DFT results

crystal	space group	system	functional	remark	result	observed
PtAu2Cu4	I4/mmm	neutral Cu(i), periodic cell with 28 atoms	r²SCAN+SOC	-	density of states within about 0.4 eV of the Fermi energy 0.317 states/eV per atom	-
Sn2Si9C	P3m1	neutral Si vacancy (site 1 of 9), 36-atom cell, from the pure elements	r²SCAN	doubtful: a label or description may not fit the structure that was computed	defect formation enthalpy ΔHf 1.1 eV	-
BaSrIrBiO6	P1	-	HSE	-	maximum local spin moment 1.019 μB	-
Hf3ZrO8	I-42m	Bi(Zr), site fraction 1/5	vdW-DF-cx	doubtful: it includes the strain energy of another functional's geometry	ΔE_sub 8.6 eV	-
LaCoPdP2	P4/nmm	-	GGA-PBEsol	-	lowest optical phonon frequency at Γ (imaginary shown as negative) 98.91 1/cm	-
epsilon-FeSi-type nickel monosilicide	-	-	GGA-PBEsol	-	density of states within about 0.4 eV of the Fermi energy 0.354 states/eV per atom	-
Ti2W3C2N3	P3m1	O(C) (next to 6 W), site fraction 1/8	HSE	doubtful: it includes the strain energy of another functional's geometry	ΔE_sub 1.5 eV	-
B1 cerium antimonide	-	-	LDA (VWN)	-	density of states within about 0.2 eV of the Fermi energy 5.440 states/eV per atom; ⟨vF⟩ 0.500 10⁵ m/s; spin polarization P close to the Fermi level 88.04 %; maximum local spin moment 0.712 μB	ordered moment = 2.06 μB (for Ce)
AgBiSF2	Cmcm	(100) surface, 5.7 Å thick film	GGA-PBEsol	-	IP 6.4 eV	-
MgPb2SSe2	P3m1	(11-20) surface, 4.1 Å thick film	sX-LDA	-	calculated direct band gap 2.737 eV	-
Ca3PdAg2	P4/mmm	Ni substituting for Pd, 1 in 4	GGA-PBEsol	-	ΔE_sub 1.5 eV	-
Cd3Zn4O7	R3m	neutral V(Zn) (site 3 of 4), periodic cell with 42 atoms	GAM	-	net magnetic moment of the simulation cell (spin only) 1.995 μB; maximum local spin moment 0.347 μB	-
D024 TiPd3	-	In(Pd) (site 2 of 2), site fraction 1/36	r²SCAN+SOC	-	density of states within about 0.4 eV of the Fermi energy 0.596 states/eV per atom	-
RuB	Immm	(100) surface, 5.8 Å film	HSE	doubtful: it includes the strain energy of another functional's geometry	surface energy γ 2.8 J m⁻²	-
Pd4Ag2Au	C2	-	r²SCAN	-	volumetric mass density 12.47 g cm⁻³; average nearest-neighbor distance ⟨dNN⟩ 2.797 Å; unit-cell edge length a 4.900 Å; b 19.81 Å; length of lattice vector c 4.902 Å; lattice angle β of the conventional cell 110.2 degrees	-
Ba2Zn7In	C222	-	r²SCAN	-	density of states within about 0.4 eV of the Fermi energy 0.573 states/eV per atom	-
Pb2CdSTe2	P-3m1	(11-20) surface, 13.0 Å thick film	GGA-PBEsol	doubtful: the cells may differ in a second way, such as a distortion that only some of them made, so their differences needn't come from the stated change	surface energy γ 0.3 J m⁻²	-
Ag2GeSSe2	Cmc21	(100) surface, 12.1 Å film	r²SCAN	-	IP 5.6 eV	-
DyIr2Si2	I4/mmm	-	HSE	-	net magnetization 1.0 Bohr magnetons per atom	-
lithium iodide	Fm-3m	(110) surface, 10.5 Å thick film	GGA-PBEsol	-	IP 5.7 eV	LiI (Fm-3m): ionisation energy = 7.3 eV (photoemission threshold)
PdPt2Sb2	R-3m	(10-11) surface, 10.3 Å thick film	SG4	doubtful	density of states within about 0.2 eV of the Fermi energy 0.410 states/eV per atom	-
CoIn6	P4/mmm	Ga substituting for In (site 1 of 3), 1 in 24	LDA	-	density of states within about 0.4 eV of the Fermi energy 0.617 states/eV per atom	-
SrAs	Immm	(100) surface, 13.7 Å thick film	WC	doubtful: it includes the strain energy of another functional's geometry	surface energy γ 0.7 J m⁻²	-
SrPdIn4	P2_1/m	La(Sr), site fraction 1/4	GGA-PBEsol	-	density of states within about 0.4 eV of the Fermi energy 0.376 states/eV per atom	-
HfZrVS6	R3	neutral Vac(V), periodic cell with 36 atoms	r²SCAN+D3(BJ)	-	density of states within about 0.4 eV of the Fermi energy 0.303 states/eV per atom; spin polarization P close to the Fermi level -12.38 %; net magnetic moment of the simulation cell (spin only) 0.741 μB; maximum local spin moment 0.225 μB	-
Ba7GaBi2O2	I4/mmm	(001) surface, 14.4 Å thick film	r²SCAN	-	average nearest-neighbor distance ⟨dNN⟩ 2.967 Å; film thickness (nucleus to nucleus) 11.36 Å; separation of the closest pair of atoms 2.683 Å	-
1T'-tantalum ditelluride	C2/m	Ti(Ta) (site 1 of 2), site fraction 1/9	HSE06+D3(BJ)	doubtful: it includes the strain energy of another functional's geometry	ΔE_sub -0.6 eV	-
CdSbO2Cl	P2_1/m	-	r²SCAN	-	ΔEf -1.4 eV/atom	-
Ta5GaSi2	I4/mcm	neutral Ta vacancy (4-fold site), 32-atom cell, from the pure elements	HSE	doubtful: it includes the strain energy of another functional's geometry	defect formation enthalpy ΔHf 4.1 eV	-
Ca2Pt3PdZn4	P-4m2	Au substituting for Zn (site 2 of 3), 1 in 16	r²SCAN	-	density of states within about 0.4 eV of the Fermi energy 0.289 states/eV per atom	-
La4Se3S5	P1	-	vdW-DF-cx	-	calculated electronic band gap 0.2 eV	-
InAl5P2Sb4	P1	neutral P(Al) (site 5 of 5), periodic cell with 36 atoms	HSE	-	calculated largest energy gap near the Fermi level 1.096 eV; calculated gap between the highest occupied and lowest unoccupied levels 1.096 eV	-